## tetragonal Co2Fe2O11Sr5 (space group I4/mmm)
r2SCAN+U results
average volume per atom: 13.4 Å³/atom

## Ba2ScRuO6 (space group I4/mmm)
r2SCAN results
net magnetic moment μ: 0.00 μB/atom

## orthorhombic Br2MgO6 (space group Fdd2)
r2SCAN results
net magnetic moment μ: 0.00 μB/atom

## monoclinic Be2H6Mg (space group C2)
r2SCAN results
average volume per atom: 9.4 Å³/atom

## orthorhombic CaF3Li (space group Cmcm)
HSE06 results
calculated VBM–CBM gap: 10.26 eV

## YOBr (space group R-3m)
r2SCAN results
density ρ: 4.75 g/cm^3
E_compound − E_competing phases: 14 meV per atom

## CaNi4Ge3 (space group P4/mmm)
r2SCAN results
bulk elastic modulus: 120 GPa

## cubic Cu4S4Ti (space group P-43m)
r2SCAN+rVV10 results
calculated VBM–CBM gap: 1.61 eV

## hexagonal FeMnSi (space group P-62m)
r2SCAN results
density ρ: 6.37 g/cm^3
E_compound − E_competing phases: 12 meV per atom
cohesive energy Ec: 4.53 eV per atom
electronic density of states at the Fermi level N(EF): 0.52 per eV per atom

## triclinic CoF8Ge (space group P-1)
r2SCAN+U results
average volume per atom: 12.2 Å³/atom

## Zr6FeBi2 (space group P-62m)
r2SCAN results
average volume per atom: 22.3 Å³/atom

## orthorhombic CeCuIr (space group Pnma)
r2SCAN results
calculated VBM–CBM gap: 0.00 eV

## CsAlTi2O6 (space group Immm)
r2SCAN+rVV10 results
average volume per atom: 13.9 Å³/atom

## monoclinic FeLiO4Si (space group Pc)
PBE results
formation energy: -2.08 eV per atom

## monoclinic BeN2Si (space group Cm)
HSE06 results
average volume per atom: 8.3 Å³/atom
lab value: BeN2Si (Pna21): volume = 8.36 Å³/atom (diffraction)

## tetragonal AlCuF6Na (space group P4mm)
r2SCAN results
density ρ: 3.40 g/cm^3
cohesive energy Ec: 4.50 eV per atom

## Zr2Ir2Sn (space group P4/mbm)
r2SCAN results
net magnetic moment μ: 0.00 μB/atom

## triclinic CuMg3Ni3O8 (space group P-1)
r2SCAN results
formation energy: -1.81 eV per atom

## monoclinic I8Pt (space group C2/m)
r2SCAN+D4 results
average volume per atom: 41.9 Å³/atom

## VCoAs (space group Pnma)
r2SCAN results
formation energy: -0.44 eV per atom

## orthorhombic Na2O6S2 (space group Pnnm)
PBE results
average volume per atom: 14.8 Å³/atom

## Na2BaS2 (space group P-3m1)
HSE06 results
calculated VBM–CBM gap: 4.00 eV

## tetragonal CuGe2MnTh (space group P42/mmc), transition: Curie
PBE linear response results
Curie-Weiss temperature from linear response: 651 K
spin-wave bandwidth (linear response): 182 meV
magnon stiffness (linear response): 679 meV Å²

## orthorhombic Br2CuLi4N (space group Immm)
r2SCAN results
shear elastic modulus: 21 GPa
E: 52 GPa